Computed values

DFT-r2SCAN gives HgCuBa2O4 (P4/mmm) a specific isochoric heat capacity c_v at T = 298 K of 0.288 J/(g K). r2SCAN+U gives Ruddlesden-Popper Sr3Fe2O6 (I4/mmm) a vibrational free energy at 50 K of 54 meV per atom, a vibrational free energy at 100 K of 52 meV per atom, a vibrational free energy at 200 K of 40 meV per atom, a vibrational free energy at 298 K of 21 meV per atom, a vibrational free energy at 600 K of -79 meV per atom and a vibrational free energy at 1000 K of -268 meV per atom. r2SCAN+rVV10 predicts that TaFeTe3 (P21/m) has a pressure coefficient dω/dp of the highest optical phonon of 3.7 cm-1/GPa, a Grüneisen parameter γ_i of the highest-wavenumber mode of 0.35, a minimum mode Grüneisen parameter for frequencies at or above 50 cm-1 of 0.2 and a modulus of volume elasticity of 25 GPa. DFT-r2SCAN gives AlCaLiF6 (LiCAF) a volume of 11.6 Å3/atom. Experiment gives AlCaLiF6 (P-31c) a volume of 11.63 Å³/atom (diffraction). r2SCAN+U gives VIn3F6 (Pnnm) (remark: has imaginary modes; without LO-TO splitting) a highest phonon wavenumber at q = 0 (without LO–TO splitting) of 522 cm-1. r2SCAN+rVV10 predicts that CsYbS2 (R-3m) (at 300 K) has a frequency below which phonons contribute 50% of κ_L of 60 cm-1 and a frequency below which phonons contribute 90% of κ_L of 99 cm-1. DFT-r2SCAN predicts that TaP (I41md) has a root-mean-square displacement of tantalum along the c axis at 298 K of 0.049 Å, a √⟨u_⊥c²⟩ of Ta at 298 K of 0.048 Å, a root-mean-square displacement of phosphorus along the c axis at 298 K of 0.057 Å and a √⟨u_⊥c²⟩ of P at 298 K of 0.056 Å. DFT-r2SCAN gives ScCoC2 (P4/nmm) a plasma frequency ω_p of 2.8 eV, an rms Fermi velocity √⟨v_F²⟩ of 0.52 ×10⁶ m/s, a logarithmic moment ω_ln of the Eliashberg function of 40 meV, a ħω̄_2 of 55 meV, an Eliashberg function moment 2∫ω α²F(ω) dω of 310 meV² and a median phonon energy weighted by α²F(ω)/ω of 42 meV. r2SCAN with spin–orbit coupling predicts that electrons in La2BiN (P4/nmm) (remark: The undoped crystal's own electrons and holes change the coefficient by 10 μV/K or more up to 10²⁰ per cm³ at 300 K, up to 10²⁰ at 600 K and up to 10²⁰ at 900 K, and the second set's often at heavier doping and lower temperature too. Those values, of which some even have their sign reversed, hang on the overlap, and on giving electrons and holes the same relaxation time. r2SCAN can close a real gap. HSE06 gives these bands no gap) has a Seebeck coefficient S at T = 900 K and doping concentration 1e+18 cm⁻³ of 1 uV/K, a Seebeck coefficient S at T = 900 K and doping concentration 1e+19 cm⁻³ of -1 uV/K, a Seebeck coefficient S at T = 900 K and doping concentration 1e+20 cm⁻³ of -19 uV/K and a Seebeck coefficient S at T = 900 K and doping concentration 1e+21 cm⁻³ of -66 uV/K. DFT-r2SCAN predicts that ZnGeN2 (I-42d) has a Kurtz–Perry effective second-harmonic generation coefficient d_KP of 4.69 pm/V, a largest second-harmonic generation d coefficient for all-parallel polarisations of 6.41 pm/V and a Miller coefficient of 0.048 pm/V. r2SCAN with spin–orbit coupling gives p-type carriers in Ge3Te2Se (Pmmn) (remark: The undoped crystal's own electrons and holes change the coefficient by 10 μV/K or more up to 10¹⁹ per cm³ at 600 K and up to 10²⁰ at 900 K, and the second set's often at heavier doping and lower temperature too. Those values hang on the gap, and on giving electrons and holes the same relaxation time. r2SCAN usually makes a gap too narrow. HSE06 gives these bands a gap of 0.45 eV) a Seebeck coefficient S at T = 300 K and doping concentration 1e+18 cm⁻³ of 363 uV/K, a Seebeck coefficient S at T = 300 K and doping concentration 1e+19 cm⁻³ of 185 uV/K, a Seebeck coefficient S at T = 300 K and doping concentration 1e+20 cm⁻³ of 70 uV/K and a Seebeck coefficient S at T = 300 K and doping concentration 1e+21 cm⁻³ of 37 uV/K. r2SCAN+rVV10 gives ScBr3 (R-3) a one-dimensional rms displacement of Sc atoms at 0 K of 0.051 Å and a one-dimensional rms displacement of Br atoms at 0 K of 0.051 Å.